PET-OMat-S (machine-learned potential) gives CoAlGe (P4/nmm) a shear modulus (Hill average) of 61.42 GPa, a Young's modulus (Hill average) of 157.4 GPa, an elastic constant C11 of 190.7 GPa, an elastic constant C12 of 52.78 GPa, an elastic constant C13 of 87.87 GPa and an elastic constant C33 of 273.8 GPa.
DFT-HSE06 predicts that V₅Ge (#65) (at the lattice parameters of Nb₅Ge) has a density of states within about 0.2 eV of the Fermi level of 0.683 states/eV per atom.
DFT-PBEsol gives ZrTiNi (#129) (at the lattice parameters of ZrTiPd) a density of states within about 0.2 eV of the Fermi level of 1.142 states/eV per atom.
HISS gives body-centered tetragonal In ((100) plane strained biaxially by -1.5%) a calculated band gap of 0.00 eV. Measurements on unstrained In (I4/mmm) find a band gap of 0 eV (a metal, no gap).
DFT-r2SCAN gives W2Co3Al (Cmmm) a density of states within about 0.2 eV of the Fermi level of 0.634 states/eV per atom.
SevenNet-0 (machine-learned potential) predicts that Ag2HgGeS3Te (Cm) (+3% biaxial strain in the (001) plane, other dimensions held) has a lowest optical phonon at the zone centre (negative if imaginary) of 23.07 cm⁻¹.
DFT-PBEsol predicts that In3Al3PN5 (P3m1) has an elastic Debye temperature of 431.3 K.
HSE12s predicts that Ta₅Ge (#10) has a calculated band gap of 0.00 eV.
rVV10 gives Co2CrTe4 (P-42m) (remark: not the ground state) a net magnetic moment of 0.29 μB per atom.
SevenNet-0 (machine-learned potential) gives CuAu₂NiIn (#156) an elastic constant C11 of 126.5 GPa, an elastic constant C12 of 102.7 GPa, an elastic constant C13 of 89.78 GPa, an elastic constant C33 of 129.0 GPa and an elastic constant C44 of -1.78 GPa.
PET-OMAD-S (machine-learned potential) predicts that HgInBiSe (#160) (remark: without LO-TO splitting) has a highest zone-center phonon frequency of 184 cm⁻¹.
DFT-HSE06 predicts that ordered Ti₀.₇₅Hf₀.₂₅ (#194) has a calculated band gap of 0.00 eV.